DFT results

Q: What does r2SCAN give for an orthorhombic Ta2CSe(010) slab (space group Imm2) (9.7 Å film)?
A: The work function Φ is 4.57 eV.

Q: What does PBE give for P substituting for Si (site 1 of 5) in CSi9 (space group I-4m2) (1 in 45)?
A: The N(E) within ~0.4 eV of E_F is 0.100 states/eV per atom.

Q: What does SevenNet-0 (machine-learned potential) give for the point defect S(C) in tetragonal hafnium monocarbide (HfC) (space group I4/mmm) (under +1% of biaxial strain in the (001) plane, 1 in 16)?
A: The energy of substitution is -1.11 eV.

Task: estimate the PBEsol result for a rhombohedral In5N2P3(11-20) slab (space group R3m) (5.8 Å film).
Answer: EA 4.54 eV

Q: What does LDA give for a two-dimensional structure of trigonal TiSTe (space group P3m1) (1 layer) (remark: doubtful)?
A: The N(E) within ~0.2 eV of E_F is 0.395 states/eV per atom.

Experiment gives CsPbI3 (Pnma) a formation enthalpy of -538.9 kJ/mol, or -1.117 eV/atom (solution calorimetry in DMSO).
Q: What does revPBE give for γ-CsPbI3 (space group Pnma) (remark: doubtful: it includes the strain energy of another functional's geometry)?
A: The formation energy per atom is -1.10 eV atom⁻¹.

Task: estimate the PBEsol result for N substituting for C in a sheet of C (under +1.5% of biaxial strain in its plane, 12.5% N) (remark: doubtful).
Answer: net spin magnetisation per cell 0.166 Bohr magnetons and largest atomic spin magnetic moment 0.021 Bohr magnetons

Task: estimate the LDA result for a monoclinic Tl2BiSbSe4(010) slab (space group C2/m) (6.3 Å film).
Answer: work function Φ 4.41 eV